First-principles data

formula	symmetry	case	functional	remark	result	expt.
PuPd	Pnma	-	BEEF-vdW	-	volume per atom 24.2 Å^3/atom	volume 22.66 Å³/atom (diffraction)
SrMg2Nb2O8	No. 160	-	r²SCAN-L	doubtful	average electron effective mass 0.59 m_0	-
C18H8N4O2	No. 12	-	rVV10	doubtful	average electron effective mass 1.32 m_0	-
InGeS3	No. 12	under an applied pressure of 0.5 GPa	r²SCAN+D3(BJ)	-	average electron effective mass 0.31 m_0	-
MnNi2	No. 11	uniaxial strain ∥ [100]: +3%, transverse dimensions constant	PBEsol+DMFT	-	largest paramagnetic-state d-shell local moment at long times 3.219 μ_B; largest instantaneous d-shell magnetic moment 3.457 μ_B	-
Ca2Sc3Se6	No. 12	-	v2-sregTM	-	near-Fermi-level density of states (DOS, window half-width ≈ 0.4 eV) 0.362 states/eV per atom	-
NaCa2Ga4	No. 71	-	DFT (PBEsol)	-	near-Fermi-level density of states (DOS, window half-width ≈ 0.2 eV) 0.422 states/eV per atom	-
VWTi2C4	No. 166	-	SCAN	doubtful: it includes the strain energy of another functional's geometry	ΔHf -0.64 eV per atom	-
silver dimolybdate (Ag2Mo2O7)	No. 2	(100) plane strained biaxially by -1%	DFT (r2SCAN)	-	energy difference ΔE with respect to the unstrained lattice 0.709 meV atom⁻¹; average in-plane stress (σxx + σyy)/2 (tensile > 0) -0.876 GPa	-
Pt3Ag5	No. 65	-	EAM (force field)	-	volume per atom 15.6 Å^3/atom	-
Sn3PbTe4	Pm-3m	at 6 GPa	DFT (PBEsol)	-	volume per atom 28.6 Å^3/atom	-
LaCoGe6	No. 123	-	DFT (LDA)	doubtful: it includes the strain energy of another functional's geometry	ΔHf -0.22 eV per atom	-
Pb5CdSe3S3	No. 123	-	rev-vdW-DF2	doubtful: the gap is so narrow that the bands may be inverted	hole effective mass (harmonic mean over directions) 0.124 m_0	-
La2Pd4Pt2Al	C2/m	-	DFT (PBEsol)	-	volume per atom 18.5 Å^3/atom	-
C4S6	No. 14	(010) plane strained biaxially by -2%	HSE06+D3	-	volume per atom 20.3 Å^3/atom	unstrained C4S6 (P21/c): volume 19.62 Å³/atom (293 K, diffraction)
bcc sulfur hexafluoride	-	under an applied pressure of 2 GPa	r²SCAN+D3(BJ)	-	theoretical lowest direct bandgap 7.068 eV	-
In4GaB2P7	Imm2	+3% biaxial strain in the (010) plane	mTASK	-	strong-absorption onset (α = 10 μm⁻¹) 2.780 eV; R(589 nm) 28.58 %; refractive index at 589 nm 3.292; optical extinction coefficient at a wavelength of 589 nm 0.123; refractive index at 193 nm 2.133; optical extinction coefficient at a wavelength of 193 nm 2.563	-
Y2Pt3PdSn2	No. 156	-	DFT (PBEsol)	-	ΔHf -1.01 eV per atom	-
Sc3Cu2Hg	No. 123	-	DFT (r2SCAN)	-	c33 135.0 GPa; c44 57.66 GPa; Poisson's ratio (Hill) 0.291; longitudinal wave velocity of the polycrystalline aggregate 4.683 km s⁻¹; isotropic aggregate VS 2.541 km s⁻¹; Debye temperature derived from elastic moduli 319.7 K	-
Sr2GaP2O8F2	No. 14	-	DFT (PBEsol)	without LO-TO splitting	top zone-centre optical mode 1045 cm-1	-
Ag3GeF7	R3m	-	DFT (r2SCAN)	-	average electron effective mass 0.47 m_0	-
Gd2NiZn3	No. 25	-	DFT (PBEsol)	-	magnetic moment per atom 2.43 μ_B/atom	-
Tl2SnCl6	Fm-3m	+1.5% biaxial strain in the (001) plane, other dimensions held	DFT (PBEsol)	-	average electron effective mass 0.44 m_0	-
CsCl-type cobalt monosilicide	-	-	DFT (r2SCAN)	-	volume per atom 10.6 Å^3/atom	-